Calculated properties

When a (10-10) film of TaMoFe4 (about 8 Å thick, with Mn for the outermost Fe) is calculated with DFT-PBEsol, the magnetic moment per atom is 0.76 μ_B/atom. We ran HSE12 on SnAu8 (space group No. 139) and found that its calculated band gap is 0.00 eV. We ran DFT (r2SCAN) on Ca2Ir2O7 (space group I41/amd) and found that its D(E) averaged from about 0.4 eV below to about 0.4 eV above EF is 0.649 states/eV per atom. When K substituting for Ba in Ba2Nb5O9 (space group P4/mmm) (1 in 4) is calculated with DFT-PBEsol (remark: doubtful: two programs disagree under PBEsol), the energy of substitution is 1.65 eV. We ran DFT-PBEsol on AuPd2Hf2 (space group No. 63) and found that its minimum optical phonon frequency ω_min at the Γ point (imaginary modes negative) is 51.97 cm⁻¹. When a copper substitutional on cadmium (site 4 of 5) in ZnCd5STe5 (space group No. 156) (substituted fraction x = 1/15) is calculated with DFT (r2SCAN) (remark: doubtful: the moment doesn't fit the electron count, so bands are partly filled on this k-mesh), the total magnetization of the cell is 0.542 μB and the maximum site-projected spin moment is 0.188 μB. When a sheet of PdSnSe4 (space group P2/m) (2 layers) is calculated with r2SCAN+D3(BJ), the calculated band gap is 0.59 eV. We ran r2SCAN+rVV10 on the (11-20) surface plane of AlIn4N3P2 (space group No. 160) (slab thickness = 7.3 Å) and found that its calculated band gap is 0.89 eV. We ran DFT (r2SCAN) on CdHg2S3 (space group Cmc21) and found that its calculated band gap is 0.41 eV. We ran DFT (r2SCAN) on Na4BeAlSi4O12Cl (space group I-4) and found that its unit-cell parameter a is 8.622 Å and its c-axis lattice parameter is 8.870 Å. When it is measured, a = 8.626, c = 8.856 Å (306 K, diffraction). We ran DFT-PBEsol on a hydrogen substitutional on oxygen in SnZrBa2O6 (space group No. 139) (substituted fraction x = 1/18) (remark: doubtful) and found that its energy of substitution is 5.45 eV. When a copper substitutional on bismuth (7-fold site) in NbBiO4 (space group No. 2) (substituted fraction x = 1/4) is calculated with PBEsol+DMFT, the largest local d moment surviving at long times in the paramagnet is 0.022 μB and the max. instantaneous d moment is 0.818 μB. We ran rev-vdW-DF2 on W8Ge2GaSi13 (space group Cm) (middle pair) and found that its D(E) averaged from about 0.4 eV below to about 0.4 eV above EF is 0.204 states/eV per atom. When the (100) surface plane of Pb3SeTe2 (space group No. 59) (slab thickness = 4.5 Å) is calculated with hybrid DFT (HSE06), the IP is 4.88 eV. We ran SOGGA on a neutral antimony vacancy in BiSc4Sb2 (space group No. 122) (28-atom supercell) and found that its D(E) averaged from about 0.4 eV below to about 0.4 eV above EF is 1.092 states/eV per atom. We ran DFT-PBEsol on Hg3STe2 (space group No. 5) and found that its calculated widest DOS gap near the Fermi level EF is 0.484 eV and its calculated occupied-unoccupied gap is 0.484 eV. We ran SG4 on a neutral scandium vacancy (next to 2 Sc, 4 Si and 8 Zn) in Zn3Sc2Si (space group No. 69) (supercell size: 36 atoms, reference: pure elements) (remark: doubtful: it includes the strain energy of another functional's geometry) and found that its E_f is 2.99 eV. We ran DFT (r2SCAN) on a neutral gallium antisite on the platinum site in Ga6PtSr (space group No. 123) (32-atom supercell) and found that its average nearest-neighbor outward relaxation at the defect site is 0.072 Å and its largest host-atom relaxation distance is 0.072 Å. We ran DFT (r2SCAN) on a slab cut parallel to the (001) plane of Ga2Sc3N5 (t_film ≈ 8 Å, surface ∥ parent {110}_cubic, outermost N → Sb) and found that its D(E) averaged from about 0.2 eV below to about 0.2 eV above EF is 0.532 states/eV per atom. We ran HSE12 on Ru substituting for V in Ta2VO6 (space group P42/mnm) (1 in 4) (remark: not the ground state) and found that its calculated widest DOS gap near the Fermi level EF is 2.104 eV, its calculated occupied-unoccupied gap is 2.104 eV, its total magnetization of the cell is 9 μB and its maximum site-projected spin moment is 2.371 μB. We ran rVV10 on an isolated sheet of V3Te2 (space group No. 139) (layer count 1) and found that its E_vac − EF is 4.01 eV. When a silicon substitutional on indium in InMgSr3 (space group No. 15) (substituted fraction x = 1/6) is calculated with hybrid DFT (HSE06), the energy of substitution is 0.54 eV. When the (10-10) surface plane of RuB (space group No. 194) (slab thickness = 7.4 Å) is calculated with DFT-PBEsol, the D(E) averaged from about 0.2 eV below to about 0.2 eV above EF is 0.501 states/eV per atom. When the (100) surface plane of GdKTe4 (space group No. 125) (slab thickness = 6.7 Å) is calculated with DFT (r2SCAN), the maximum site-projected spin moment is 7.092 μB.